Calculated properties

We ran LAK on AlCu2Ni in R-3m, rhombohedral and found that its mean atomic volume is 13 Å3/atom.
We ran PET-MAD-S 1.6+D3(BJ) (machine-learned potential) on As4Ba3Sn2 in P2_1/c, monoclinic and found that its mean atomic volume is 33 Å3/atom. When it is measured, the volume is 32.65 Å³/atom (diffraction).
We ran PET-MAD-S 1.6+D3(BJ) (machine-learned potential) on I3Sb in P6_3, hexagonal and found that its mean atomic volume is 41 Å3/atom. Experiment gives I3Sb (R-3) a volume of 42.20 Å³/atom (diffraction).
When Li2NiO8Ti3 in R3, rhombohedral is calculated with PBE+U, the mean atomic volume is 11 Å3/atom.
When SnTi3 in Pm-3m, cubic (+0.75% uniaxial strain along [001]) is calculated with DFT-PBE, the mean atomic volume is 18 Å3/atom.
We ran PET-OMat-S (machine-learned potential) on AuCo3 in Pm-3m, cubic (+4.5% uniaxial strain along [111]) and found that its mean atomic volume is 13 Å3/atom.
We ran PBE+D3(BJ) on PbS2 in P4_2/nmc, tetragonal and found that its mean atomic volume is 26 Å3/atom.
When MgO3Zn2 in P6_3mc, hexagonal (at 3 GPa) is calculated with DFT (r2SCAN), the mean atomic volume is 12 Å3/atom.
We ran Stillinger-Weber (force field) on ordered CdS0.5Se0.5 in P3m1, trigonal (+1.6% biaxial strain in the (10-10) plane) and found that its mean atomic volume is 27 Å3/atom.
We ran MACE-MPA-0 (machine-learned potential) on pyrite-type O2Sn (at 6 GPa) and found that its mean atomic volume is 11 Å3/atom. Experiment gives O2Sn (P42/mnm) at ambient pressure a volume of 11.91 Å³/atom (diffraction).
When CSi in Cm, monoclinic is calculated with Tersoff (force field) (remark: doubtful: it relaxed to a cell whose proportions differ from the given one's by over 8%), the mean atomic volume is 11 Å3/atom. Measurements on CSi (R3m) find a volume of 10.33 Å³/atom (diffraction).
When Pb2ZrTiO6 in P4mm is calculated with PET-OMat-S (machine-learned potential), the mean atomic volume is 14 Å3/atom.
We ran DFT-PBEsol on ordered Hf0.25Ti0.75O2 in Cmmm, orthorhombic (+0.5% biaxial strain in the (001) plane) and found that its mean atomic volume is 11 Å3/atom.
We ran SevenNet-0+D3(BJ) (machine-learned potential) on In2Sb2Se3Te3 in Cm, monoclinic and found that its mean atomic volume is 28 Å3/atom.
When N2ScY in C2/m, monoclinic (+0.8% uniaxial strain along [100]) is calculated with DFT-PBEsol, the mean atomic volume is 13 Å3/atom.
We ran SevenNet-l3i5 (machine-learned potential) on Al2BiO6Sc in R3, rhombohedral (+1% biaxial strain in the (0001) plane) and found that its mean atomic volume is 11 Å3/atom.
When CaS in P6_3/mmc, hexagonal is calculated with PET-OMat-S+D3(BJ) (machine-learned potential), the mean atomic volume is 27 Å3/atom. In the lab, CaS (Fm-3m) shows a volume of 23.03 Å³/atom (diffraction).
When AlGaO3 in R-3, rhombohedral (at 8 GPa) is calculated with PET-OMAD-S (machine-learned potential), the mean atomic volume is 9 Å3/atom.
When B20 CoSi in P2_13, cubic (-0.5% biaxial strain in the (001) plane) is calculated with DFT (LDA), the mean atomic volume is 10 Å3/atom.
We ran DFT-PBEsol on CaCdLi4Sn2 in R-3m, rhombohedral and found that its mean atomic volume is 20 Å3/atom.
When NbO5Ta in Pm, monoclinic (+2% biaxial strain in the (001) plane) is calculated with DFT-PBEsol, the mean atomic volume is 14 Å3/atom.
When C4Mo3Ti in C2/m, monoclinic (-0.5% biaxial strain in the (001) plane) is calculated with PET-OMAD-S (machine-learned potential), the mean atomic volume is 10 Å3/atom.
We ran PBE+D3(BJ) on PtNiTe2 in R3m (+2.25% biaxial strain in the (0001) plane) and found that its mean atomic volume is 21 Å3/atom.
We ran DFT (LDA) on AlBP2 in C2/m, monoclinic and found that its mean atomic volume is 14 Å3/atom.